Task: estimate the r²SCAN result for Zr2BS (space group No. 194).
Answer: ab-plane electron-phonon resistivity at 300 K 20.10 μΩ cm, c-axis electron-phonon resistivity at 300 K 160.5 μΩ cm, electron-phonon coupling parameter 0.384 and electron mean free path λ (300 K) 5.836 nm

Q: What does r²SCAN+D3(BJ) give for laitakarite (Bi4Se3) (-1.5% uniaxial deformation along [1-100]) (remark: without LO-TO splitting)?
A: The top zone-centre optical mode is 169 cm⁻¹.

Q: What does r²SCAN+D3(BJ)-ATM give for MgCd5S2Te4 (space group P3m1) (remark: without LO-TO splitting)?
A: The top zone-centre optical mode is 369 cm⁻¹.

Q: What does BLYP give for PbTiAlSnO6 (space group No. 6)?
A: The volume per atom is 14.0 A^3/atom.

Task: estimate the GGA-PBEsol result for NaCaAs (space group No. 216).
Answer: E_form -0.85 eV atom⁻¹

Task: estimate the r²SCAN result for CuAgB2S4 (space group No. 82) ((100) biaxial strain, ε = -1.2%).
Answer: strain energy 2.064 meV atom⁻¹ and average in-plane stress (σxx + σyy)/2 (tensile > 0) -1.831 GPa

Task: estimate the HSE result for A15 Nb3Ir ((001) biaxial strain, ε = -0.5%).
Answer: theoretical band gap 0.00 eV
When unstrained Nb3Ir (Pm-3n) is measured, the band gap is 0 eV (a metal, no gap).

Q: What does r²SCAN give for BaAu2GaIn (space group No. 22)?
A: The volume per atom is 24.8 A^3/atom.

Q: What does vdW-DF3-opt1 give for molybdenum diphosphide (space group No. 36) ((100) biaxial strain, ε = -2%)?
A: The D(E) averaged from about 0.2 eV below to about 0.2 eV above EF is 0.184 states/eV per atom, the strain energy is 15.36 meV atom⁻¹ and the average in-plane stress (σxx + σyy)/2 (tensile > 0) is -8.470 GPa.

Q: What does PBEsol+DMFT give for La2Mn3CoGe4 (space group C222)?
A: The long-time d-shell moment in the paramagnet (maximum over sites) is 3.439 μ_B and the largest instantaneous d-shell magnetic moment is 3.618 μ_B.

Task: estimate the r²SCAN+D3(BJ) result for Hf2PtSe3Te3 (space group Cm) (-2% uniaxial strain along [010]).
Answer: strain energy 3.509 meV atom⁻¹ and uniaxial stress (tension positive) -2.108 GPa

Task: estimate the r²SCAN result for Cu2In3 (space group P-3m1).
Answer: D(E) averaged from about 0.2 eV below to about 0.2 eV above EF 0.376 states/eV per atom, ħω_p (directional average) 7.549 eV, in-plane Drude plasma frequency 7.641 eV, ωp ∥ c 7.363 eV, direction-averaged resistivity scaling figure of merit (ρ0λ) 9.914 10⁻¹⁶ Ω m² and resistivity–mean free path product in the basal plane 9.839 10⁻¹⁶ Ω m²

Task: estimate the GGA-PBEsol result for BaCu2Ga (space group No. 166).
Answer: E_form -0.22 eV atom⁻¹

Q: What does GGA-PBEsol give for BaTaRuAs2 (space group I-4m2)?
A: The volume per atom is 21.6 A^3/atom.

Task: estimate the mBEEF result for Pt5In (space group P-62m) (+0.8% biaxial strain in the (0001) plane).
Answer: D(E) averaged from about 0.2 eV below to about 0.2 eV above EF 1.063 states/eV per atom, strain energy 1.508 meV atom⁻¹ and average in-plane stress (σxx + σyy)/2 (tensile > 0) 2.040 GPa

Q: What does r²SCAN+D3(BJ) give for Hf4ZrS5Se5 (space group No. 156)?
A: The direction-averaged hole mass mh (harmonic mean) is 0.285 m_e.

Task: estimate the GGA-PBEsol result for SrCuZnGa (space group No. 160) (remark: without LO-TO splitting).
Answer: top zone-centre optical mode 216 cm⁻¹

Task: estimate the GGA-PBEsol result for Mg2SrO3 (space group No. 164).
Answer: Debye characteristic temperature from elastic data 608.6 K

Task: estimate the SevenNet-l3i5 (machine-learned potential) result for Mn5NiSn2N2 (space group No. 139).
Answer: B0 196 GPa

Task: estimate the GGA-PBEsol result for Mn2GeS4 (space group No. 121).
Answer: unit cell dimension a 5.263 Å, c-axis length 10.39 Å, theoretical density 3.586 g cm⁻³ and nearest-neighbor distance averaged over all atoms 2.262 Å
Experimentally, Mn2GeS4 (orthorhombic, Pnma) has a density of 3.56 g/cm³ (experimental).

Q: What does SCAN+rVV10 give for BTe (space group No. 160)?
A: The volume per atom is 20.9 A^3/atom.

Q: What does GGA-PBEsol give for Ag3SnF7 (space group No. 8)?
A: The electron effective mass is 0.49 m_e.

Q: What does DFT-LDA give for half-Heusler TiPdSn (space group F-43m)?
A: The theoretical min. direct gap is 1.294 eV.

Q: What does HSE give for BeZnSnSiAs4 (space group No. 82)?
A: The theoretical density is 4.913 g cm⁻³, the nearest-neighbor distance averaged over all atoms is 2.368 Å, the unit cell dimension a is 5.583 Å, the c-axis length is 11.29 Å, the mean separation ⟨d⟩ between beryllium and its 4 closest neighbors is 2.305 Å and the mean separation ⟨d⟩ between zinc and its 4 closest neighbors is 2.445 Å.